Computed values

With HSE06, we obtain for rhombohedral FeBiO3 (remark: not the ground state) a magnetic moment per atom of 1.00 μB per atom. Experiment gives FeBiO3 (perovskite) a saturation moment per atom of 0.01 μB (in a saturating field, 5 K, weak ferromagnetism of canted antiferromagnet, epitaxial film, SQUID magnetometry).

Calculations on molybdenum vanadium selenide (MoVSe4) (P-6m2) with rev-vdW-DF2 yield a magnetic moment per atom of 0.14 μB per atom.

Calculations on an atomically thin sheet of NiClBr with LDA (VWN)+U yield a magnetic moment per atom of 0.67 μB per atom.

With PBEsol, we obtain for intermetallic Ti4CoNiCu2 (P4mm) (1/1 SL) a magnetic moment per atom of 0.12 μB per atom.

Calculations on magnesium copper cobalt nitride (MgCuCo2N) (P4/mmm) (2/2 SL) with PBE (remark: doubtful: the cell may not be fully relaxed) yield a magnetic moment per atom of 0.43 μB per atom.

Calculations on titanium vanadium chromium nitride (TiVCrN3) (P-3m1) with LDA yield a magnetic moment per atom of 0.28 μB per atom.

Calculations on GdN (Fm-3m) with PBEsol yield a magnetic moment per atom of 3.50 μB per atom. In the lab, it shows a saturation moment per atom of 3.3 μB (0 K).

Calculations on alpha-Fe with LDA yield a magnetic moment per atom of 2.12 μB per atom. In experiments on it, the saturation moment per atom is 2.2 μB (bcc).

Calculations on chromium sulfide (CrS2) (I-42d) with PBE yield a magnetic moment per atom of 0.67 μB per atom.

Calculations on cobalt nickel silicide (CoNiSi2) (Pmm2) with LDA yield a magnetic moment per atom of 0.00 μB per atom.

Calculations on intermetallic MnFeCo (I4mm) with r²SCAN yield a magnetic moment per atom of 2.37 μB per atom.

With LDA, we obtain for intermetallic FeCoPdNi (Pmmm) a magnetic moment per atom of 1.35 μB per atom. In experiments on Fe0.25Co0.25Ni0.25Pd0.25 (alloy, Fm-3m), the saturation moment per atom is 1.458 μB (50 K, isothermal magnetization curve).

With r²SCAN, we obtain for intermetallic CoNiPtCu3 (P3m1) (1/1 SL) a magnetic moment per atom of 0.42 μB per atom.

Calculations on FeMgS2O8 (C2/m) (1/1 SL) with PBEsol+U yield a magnetic moment per atom of 0.33 μB per atom.

Calculations on intermetallic AlFe2 (Fd-3m) with PBEsol yield a magnetic moment per atom of 1.01 μB per atom.

Calculations on europium strontium gold arsenide (EuSrAu2As2) (P-3m1) with rSCAN yield a magnetic moment per atom of 1.16 μB per atom.